Simulation summary

Task: estimate the PBEsol+U+SOC result for NiO₃Si (space group R-3, no. 148) (-1.5% axial strain in the [0001] direction).
Answer: maximum local spin moment 1.753 Bohr magnetons and largest magnitude of the atomic orbital moment μL 0.172 Bohr magnetons

Task: estimate the r2SCAN meta-GGA result for F₆LiRu (space group P312, no. 149) (under biaxial strain of +2% in the (11-20) plane).
Answer: maximum local spin moment 1.834 Bohr magnetons, E_strained − E_unstrained 1.989 meV per atom and average in-plane normal stress (+ tensile, − compressive) 1.297 GPa

Q: What does r2SCAN meta-GGA give for Br₅Cs₂MoO (space group I4mm, no. 107) (+3% biaxial strain in (001), no Poisson relaxation)?
A: The maximum local spin moment is 0.477 Bohr magnetons, the E_strained − E_unstrained is 3.960 meV per atom and the average in-plane normal stress (+ tensile, − compressive) is 0.554 GPa.

Task: estimate the HSE06 hybrid DFT result for MnO₃Si (space group Pmma, no. 51) (remark: not the ground state).
Answer: maximum local spin moment 4.310 Bohr magnetons

Q: What does HSE06 hybrid DFT give for CeHSe (space group P6₃/mmc, no. 194)?
A: The maximum local spin moment is 0.971 Bohr magnetons.

Q: What does PBEsol+SOC give for Fe₂NaO₄Tl (space group C2, no. 5)?
A: The maximum local spin moment is 3.188 Bohr magnetons and the largest magnitude of the atomic orbital moment μL is 0.016 Bohr magnetons.

Q: What does DFT (PBEsol) give for CoCu₂In₂ (space group P3m1, no. 156) (remark: doubtful)?
A: The maximum local spin moment is 0.472 Bohr magnetons.

Q: What does r²SCAN+rVV10 give for CaO₄V₂ (space group Fd-3m, no. 227)?
A: The maximum local spin moment is 1.660 Bohr magnetons.
In experiments on CaO4V2 (antiferromagnetic low-temperature phase, P21/c), the ordered moment is 1.06 μB (for V, neutron powder diffraction).